* PbGe3Si6 (space group #44): PET-OMAD-S (machine-learned potential) (remark: without LO-TO splitting) highest-frequency Γ mode without LO–TO splitting 470 cm^-1
* InGa3Al2P6 (space group #156): MACE-MPA-0 (machine-learned potential) lowest ω_opt(Γ) (< 0 if imaginary) 43.67 cm^-1
* SbAsS3 (space group #31): LDA (remark: doubtful: it includes the strain energy of another functional's geometry) heat of formation -0.3 eV atom⁻¹
* PdCu2 (space group #12), P = 4 GPa: GGA-PBEsol lowest ω_opt(Γ) (< 0 if imaginary) 115.2 cm^-1
* Cs3TlF4 (space group R3m), -2% biaxial strain in the (0001) plane: GW (G0W0 from r2SCAN) calculated energy band gap 6.7 eV
* CaAu2In (space group #225): r2SCAN-L V/N 22 Å^3/atom
* CaCdGe (space group #129), in the CaMgGe lattice: AM05 density of states N(E) averaged over approximately EF ± 0.2 eV 0.213 states/eV per atom
* MgZn4S3Te2 (space group #44), -1% uniaxial deformation along [100]: GGA-PBEsol lowest ω_opt(Γ) (< 0 if imaginary) 37.98 cm^-1
* Bi2O2S (space group #69): HSE06 highest phonon frequency at q = 0 for the cell used in the calculation 517.1 cm^-1
* CsScTe2 (space group #40): GGA-PBEsol S-wave velocity of the polycrystalline material 0.928 km/s, ΘD (elastic) 85.28 K
* Ca2La4Sn2AsN (space group #139): HSE06 (remark: without LO-TO splitting) highest-frequency Γ mode without LO–TO splitting 364 cm^-1
* MgCuP (space group #186): SevenNet-l3i5 (machine-learned potential) heat of formation -0.4 eV atom⁻¹
* ZnHgSeTe (space group P3m1), +3% biaxial strain in the (001) plane, other dimensions held: PET-OMAD-S (machine-learned potential) lowest ω_opt(Γ) (< 0 if imaginary) 22.03 cm^-1
* CaPd7 (space group Fm-3m): HSE06 density of states N(E) averaged over approximately EF ± 0.2 eV 0.989 states/eV per atom
* LiTlSSe (space group #24): r²SCAN lowest ω_opt(Γ) (< 0 if imaginary) 50.65 cm^-1, ⟨ε∞⟩ 6.532, long-wavelength refractive index n∞ averaged over polarisation directions 2.556
* BaSrPt2Ga2Sn4 (space group #38): rSCAN density of states N(E) averaged over approximately EF ± 0.4 eV 0.336 states/eV per atom
* CaTeO4 (space group #13): HSE06 bulk modulus B 109 GPa
* Fr2NbSeCl5 (space group #107): HSE06 mass density 4.175 g/cm³, avg. NN distance rNN 2.722 Å, lattice parameter along the a axis 7.623 Å, lattice parameter c 10.89 Å, mean first-shell distance at the Cl site 2.447 Å
* Ag2Cu2TiTe4 (space group #121), biaxial ε∥ = -1.5%, (001) plane: r2SCAN0 calculated energy band gap 2.4 eV
* NbPS (space group #71): optB88-vdW V/N 17 Å^3/atom [measured: volume 16.08 Å³/atom (diffraction)]
* Na2SnZrSeS3 (space group #6): GGA-PBEsol polycrystalline shear modulus in the Voigt-Reuss-Hill approximation 28.27 GPa, aggregate Young's modulus Y (VRH) 69.42 GPa, highest phonon frequency at q = 0 for the cell used in the calculation 279.0 cm^-1, enthalpy of mixing ΔH_mix from the P2/m end members Na2SnZrSe4 and Na2SnZrS4 5.575 meV per atom, Poisson's ratio νH in the Hill approximation 0.228, longitudinal sound velocity vl (polycrystalline) 4.456 km/s
* BaLaCuO4 (space group #107), biaxial ε∥ = +2%, (001) plane: HSE06 (remark: doubtful: it relaxed to a cell whose proportions differ from the given one's by over 8%) calculated energy band gap 0.0 eV
* KBiSTe (space group #160): LDA conduction-band effective mass 0.16 m_e
* Li2CdGeSe2Te2 (space group #42), biaxial ε∥ = -1%, (010) plane: HSE06 calculated energy band gap 1.4 eV
* brownmillerite Sr2In2O5, -0.8% uniaxial deformation along [100]: HSE06 calculated energy band gap 2.3 eV
* TaAl5 (space group #8): LDA density of states N(E) averaged over approximately EF ± 0.2 eV 0.376 states/eV per atom
* ZrTiMo2N4 (space group #47): HSE06 calculated energy band gap 0.0 eV
* ScCuSn (space group #186), in the ScPtSn lattice: HSE06 density of states N(E) averaged over approximately EF ± 0.2 eV 0.130 states/eV per atom
* hcp Fe, biaxial ε∥ = -1.5%, (11-20) plane: r2SCAN-L density of states N(E) averaged over approximately EF ± 0.2 eV 1.211 states/eV per atom, average Fermi velocity 3.679 10⁵ m/s, strain energy 10.04 meV per atom, mean in-plane stress (negative in compression) -9.960 GPa
* D022 TaAl3, biaxial ε∥ = -1%, (001) plane: r²SCAN density of states N(E) averaged over approximately EF ± 0.2 eV 0.149 states/eV per atom, strain energy 3.525 meV per atom, mean in-plane stress (negative in compression) -3.682 GPa, average Fermi velocity 3.544 10⁵ m/s
* In2Al4P5As (space group P3m1): r²SCAN (remark: doubtful) phonon thermal conductivity along the c-axis at 300 K 12.57 W m-1 K-1
* GeSe2 (space group #166): rVV10 lowest ω_opt(Γ) (< 0 if imaginary) 92.89 cm^-1